compound, space group, case, method, V/N [Å³/atom], lab value
tetragonal CaPt2Ge2 (calcium platinum germanide), "I4/mmm, No. 139", -, r²SCAN, 19, -
trigonal SrOs2O6 (strontium osmium oxide), "P-31m, No. 162", -, BEEF-vdW, 15, -
hexagonal CoB (cobalt boride), "P-6m2, No. 187", -, optB88-vdW, 8, CoB (Pnma): volume = 7.86 Å³/atom (diffraction)
monoclinic Mg2HfO4 (magnesium hafnium oxide), "C2/m, No. 12", -, PET-OMat-S+D3(BJ) (machine-learned potential), 13, -
CaGaSi, Imma, -, SG4, 19, -
monoclinic AlInAg2S2Se2, "C2, No. 5", -, OFR2, 24, -
rhombohedral La-Sc compound La4Sc, "R-3m, No. 166", at 0.5 GPa, HSE03, 35, -
tetragonal La-Cd compound La3Cd2, "I4/mmm, No. 139", -, r²SCAN, 31, -
trigonal ZrTiPtSe6 (zirconium titanium platinum selenide), "P3m1, No. 156", -, r²SCAN+D3(BJ), 23, -
rhombohedral Rb3YI6 (rubidium yttrium iodide), "R-3, No. 148", -, HSE, 52, -
cubic Pt-Ag-Sn compound Pt2AgSn, "Fm-3m, No. 225", -, DFT-LDA, 16, -
orthorhombic Ba3SiO, "Imma, No. 74", -, r²SCAN, 31, -
Y3ZrTi2N6, C2/m, -, vdW-DF3-opt1, 12, -
tetragonal InSr2O3H, "I4mm, No. 107", -, MACE-MPA-0 (machine-learned potential), 16, -
tetragonal Ba2Sr4ZrO8 (barium strontium zirconium oxide), "I4/mmm, No. 139", -, r²SCAN, 19, -
orthorhombic Mg-Nb-Pt compound MgNbPt2, "Cmmm, No. 65", -, DFT-LDA, 15, -